Simulation summary

cubic perovskite AgTaO₃, +1.5% equibiaxial strain in (001) by PET-OMat-S (machine-learned potential) => atomic volume 13.1 Å³ per atom [measured: unstrained AgTaO3 (R3c): volume 12.10 Å³/atom (diffraction)]
In₂AuGaP₄ in Pmm2 by PET-MAD-S 1.6 (machine-learned potential) => atomic volume 23.1 Å³ per atom
Au in Fm-3m by GGA-PBEsol => atomic volume 17.0 Å³ per atom [measured: volume 16.88 Å³/atom (293 K, diffraction)]
SiTa in I-4m2 by PET-OMat-S (machine-learned potential) => atomic volume 16.8 Å³ per atom
ZrNiSn half-Heusler by PET-MAD-S 1.6 (machine-learned potential) => atomic volume 19.1 Å³ per atom [measured: volume 19.04 Å³/atom (diffraction)]
HfSiO₄ in C2/c by GGA-PBEsol => atomic volume 18.6 Å³ per atom [measured: HfSiO4 (I41/amd): volume 10.73 Å³/atom (diffraction)]
Mg₄ZrSnO₈ in F-43m by GGA-PBEsol => atomic volume 11.4 Å³ per atom
ScIn2AlO6 in R3, -1.2% biaxial strain in the (0001) plane by GGA-PBEsol => atomic volume 11.1 Å³ per atom
NaGe3P3 in Pmc21 by SevenNet-l3i5 (machine-learned potential) => atomic volume 23.2 Å³ per atom [measured: volume 22.51 Å³/atom (93 K, diffraction)]
KZn₂BO₃Cl₂ in R32 by PET-OMat-S (machine-learned potential) => atomic volume 21.6 Å³ per atom
MgLu₂O₄ in I4/mmm by GGA-PBEsol => atomic volume 11.4 Å³ per atom
Mn₂Pd₃Ag₃ in I4mm, under uniaxial strain of +0.75% in the [001] direction by GGA-PBE => atomic volume 16.1 Å³ per atom
Cd4S2SeTe in Cm by Stillinger-Weber (force field) => atomic volume 27.7 Å³ per atom
ordered Sn₀.₅Ge₀.₅Se₀.₂₅S₀.₂₅Te₀.₅ in Pm by rev-vdW-DF2 => atomic volume 27.7 Å³ per atom
GdPt₄In in F-43m by CHGNet 0.3.0 (machine-learned potential) => atomic volume 18.8 Å³ per atom
FeB₃N₄ in P-6m2, under 0.5 GPa by PBE+D3(BJ) => atomic volume 10.0 Å³ per atom
MgSnO₂ in P3m1 by SevenNet-0 (machine-learned potential) => atomic volume 17.2 Å³ per atom
TiSn₂SSe₅ in P3m1, under uniaxial strain of -1.5% in the [11-20] direction by PBE+D3(BJ) => atomic volume 23.3 Å³ per atom
InSbTe₃ in Immm, under 4 GPa by LDA => atomic volume 28.1 Å³ per atom
α-Si3N4 in P31c, -1% biaxial strain in the (0001) plane by GGA-PBE => atomic volume 10.5 Å³ per atom [measured: unstrained Si3N4 (P31c): volume 10.49 Å³/atom (diffraction)]
NbAs₂ in C2/m by GGA-PBEsol => atomic volume 17.7 Å³ per atom [measured: volume 18.01 Å³/atom (295 K, diffraction)]
IrCrO4 in Cmmm by SevenNet-l3i5 (machine-learned potential) (remark: not the ground state) => atomic volume 10.7 Å³ per atom
LaAgO₂ in R-3m, under uniaxial strain of +1% in the [0001] direction by PET-OMAD-S (machine-learned potential) => atomic volume 19.0 Å³ per atom
Li₂SrSiO₄ in P3₁21 by rigid-ion Morse (force field) => atomic volume 11.7 Å³ per atom
In₂O₃ in Pbcn, under uniaxial strain of -2.4% in the [001] direction by GGA-PBEsol => atomic volume 12.3 Å³ per atom [measured: unstrained In2O3 (R-3c): volume 12.61 Å³/atom (diffraction)]
SnGe₂Se₂Te in P3m1 by GGA-PBE => atomic volume 26.6 Å³ per atom
ordered W₀.₇₅Mo₀.₂₅O₃ in P4mm by GGA-PBEsol => atomic volume 13.9 Å³ per atom
B₆N₅P in P-6m2 by r²SCAN+D3(BJ) => atomic volume 10.1 Å³ per atom
Cd₂MgTe₃ in I-4m2 by PET-OMat-S+D3(BJ) (machine-learned potential) => atomic volume 34.1 Å³ per atom
Sn₃HfO₈ in Pmmm by MACE-MPA-0 (machine-learned potential) => atomic volume 12.6 Å³ per atom
GaAs in P6₃/mmc by r²SCAN => atomic volume 19.2 Å³ per atom [measured: GaAs (F-43m): volume 22.59 Å³/atom (diffraction)]
HfSnSe₄ in Imma by GGA-PBEsol => atomic volume 25.7 Å³ per atom